Ru₃CoNb₂Ti₂ (Fmmm), -0.75% (100) biaxial strain by GGA-PBEsol (remark: doubtful) → lattice constant a 6.204 Å, length of lattice vector b 8.587 Å, cell parameter along the c axis 8.661 Å, ρ 9.266 g cm⁻³, mean NN distance 2.648 Å, shortest bond length from Nb to its first coordination sphere 2.648 Å
SnSi4Ge5 (Imm2) by PET-OMat-S (machine-learned potential) → formation energy 0.05 eV/atom
MoZrN₂ (P-3m1) by MACE-MPA-0 (machine-learned potential) → compression modulus 274 GPa
Al₄GaInSb₆ (P3m1) by GGA-PBEsol (remark: doubtful: it includes the strain energy of another functional's geometry) → formation energy -0.09 eV/atom
IrCo₄Si₁₀ (C2/m) by r²SCAN → calculated bandgap energy 0.00 eV
ReMoSe₄ (P-6m2), P = 3 GPa by optB88-vdW → density of states within about 0.2 eV of the Fermi energy 0.499 states/eV per atom
cadmium metaarsenate (P-31m), -1.5% (0001) biaxial strain by HSE06@PBE → calculated direct band gap 4.559 eV
Ba2YNbO6 (Fm-3m), -1.5% biaxial strain in the (110) plane by SevenNet-0 (machine-learned potential) → atomic volume 15.4 Å³/atom; vs expt.: unstrained Ba2YNbO6 (Fm-3m): volume 14.99 Å³/atom (diffraction)